Calculated properties

Pb substituting for Li in LiH (space group Fm-3m) (1 in 27) was studied in PBEsol (remark: doubtful), where its total spin magnetic moment of the cell equals 0.087 μ_B and its highest spin magnetic moment among all atomic sites equals 0.011 μ_B.
ordered Hf0.5Ti0.5WO4 (space group P2/m) was studied in PBEsol, where its a equals 4.812 Å, its unit cell dimension b equals 2.928 Å, its length of lattice vector c equals 9.631 Å, its ρ_calc equals 8.836 g/cc, its ⟨dNN⟩ equals 1.986 Å and its interaxial angle β in the conventional cell equals 91.46 deg.
A neutral vacant oxygen site (4-fold site) in monoclinic zirconium oxide (24-atom host supercell) was studied in HSE06@PBE, where its calculated widest DOS gap near the Fermi level EF equals 3.203 eV and its calculated E_LUMO − E_HOMO equals 1.950 eV. Experiment gives undoped ZrO2 (P21/c) a band gap of 5.5 eV.
Within PBE, a (110)-oriented MnCoAlSi surface (space group F-43m) (film 7.9 angstroms in thickness) (remark: doubtful: it includes the strain energy of another functional's geometry) is found to have a surface energy γ of 1.98 J/m2.
Within MACE-MPA-0 (machine-learned potential), CoCu3 (space group R-3m) is found to have a formation energy from the elements of 0.08 eV per atom.
The (010) surface of ZrS2 (space group P21/c) (12.7 Å film) was studied in PBE0@PBE, where its calculated direct gap Eg,dir equals 2.732 eV.
Within PBE+D3(BJ), a sheet of TiSnS4 (space group P2/m) (1 layer) is found to have an E_vac − E_VBM of 6.31 eV.
Within CHGNet 0.3.0 (machine-learned potential), β-MnO2 (space group P42/mnm) (remark: not the ground state) is found to have a volume of 9.8 Å³/atom. As measured, MnO2 (P42/mnm) has a volume of 9.25 Å³/atom (diffraction).
Within PBE+D3(BJ), nitrogen at the phosphorus position in ordered AlP0.25As0.5Sb0.25 (space group P-42m) (1-in-8 replacement) (remark: doubtful: it includes the strain energy of another functional's geometry) is found to have an energy of substitution of 0.14 eV.
tetratantalum hafnium pentacarbide (space group C2/m) was studied in PBEsol, where its mean density of states in a window of roughly ±0.4 eV centred on EF equals 0.282 states/eV per atom.
A neutral Au interstitial in L12 PtAu3 (space group Pm-3m) (32-atom cell, Pt-rich) was studied in PBE (remark: doubtful: it includes the strain energy of another functional's geometry), where its E_form equals 5.55 eV.
Within r2SCAN+D3(BJ), a sheet of Sb2SSeTe (space group R3m) (3-layer slab) (remark: doubtful) is found to have an E_vac − E_VBM of 4.02 eV.
Within PW91, a (110)-oriented niobium monophosphide surface (space group I4_1md) (film 7.0 angstroms in thickness) (remark: doubtful: it includes the strain energy of another functional's geometry) is found to have a surface energy γ of 2.16 J/m2.
Within optB88-vdW, a (100)-oriented NbMo surface (space group Cmmm) (film 9.7 angstroms in thickness) (remark: doubtful: it includes the strain energy of another functional's geometry) is found to have a surface energy γ of 3.23 J/m2.
LaBiAl2O6 (space group I-42m) was studied in PBE, where its ρ_calc equals 7.461 g/cc, its ⟨dNN⟩ equals 2.037 Å, its a equals 5.371 Å, its length of lattice vector c equals 7.683 Å, its avg. distance from La to its 12 NNs equals 2.703 Å and its avg. distance from Bi to its 12 NNs equals 2.701 Å.
a (100)-oriented ordered Zr0.5Ti0.5O2 surface (space group C2/m) (film 18.2 angstroms in thickness) was studied in PBEsol, where its ⟨dNN⟩ equals 1.908 Å, its film thickness measured between the outermost atomic centers equals 16.65 Å and its shortest interatomic distance equals 1.801 Å.